LaAlO3 in I4/mcm by LDA → calculated E_gap 3.46 eV; vs observed: LaAlO3 (R-3c): band gap = 5.6 eV (single crystal, optical measurement)